Computed values

formula	symmetry	theory	result	measured
Ba2MgO2Cl2	I4/mmm, #139	r2SCAN	E_f -2.89 eV/atom	-
Co5Si2	P-3m1, #164	r2SCAN	density 7.52 g/cm³; signed distance to the hull of all other phases (positive above) 109 meV atom⁻¹; cohesion energy 4.87 eV/atom; electronic DOS g(E_F) 0.92 per eV per atom	-
La2Co15Br2	P-3, #147	r2SCAN	density 6.91 g/cm³; signed distance to the hull of all other phases (positive above) 62 meV atom⁻¹; cohesion energy 4.58 eV/atom; electronic DOS g(E_F) 0.62 per eV per atom	-
Mn4AsCl5	I41/amd	r2SCAN+U	net magnetic moment μ 0.00 Bohr magnetons per atom	-
BaAl(BO3)F2	P-62c, #190	HSE06	calculated energy band gap 8.30 eV	optical gap = 7.52 eV (UV absorption edge)
Li2SrF4	I422, #97	r2SCAN	mean atomic volume 12.4 Å3/atom	-
ZrOs	Pm-3m, #221	r2SCAN	mean atomic volume 17.5 Å3/atom	volume = 17.37 Å³/atom (diffraction)
YAlO3	Pnma	r2SCAN	net magnetic moment μ 0.00 Bohr magnetons per atom	-
Mn6NiGaSn	P3m1, #156	r2SCAN	density 7.23 g/cm³; cohesion energy 3.47 eV/atom; electronic DOS g(E_F) 0.735 per eV per atom	-
Ba2TcO4	I4/mmm, #139	r2SCAN	density 6.67 g/cm³; signed distance to the hull of all other phases (positive above) -25 meV atom⁻¹; cohesion energy 5.67 eV/atom	-
Mn2Ni3Ge	I4/mmm, #139	PBE	maximum local magnetic moment 3.22 μB; magnetisation μ_0M 0.62 T; absolute value of the spin polarization at E_F 40 %; magnetic energy difference ΔE = E_other − E_FM (lowest-energy other order) -112 meV per magnetic atom	-
BaLa2ZnO5	I4/mcm, #140	r2SCAN	density 6.74 g/cm³; signed distance to the hull of all other phases (positive above) -18 meV atom⁻¹; cohesion energy 5.91 eV/atom	-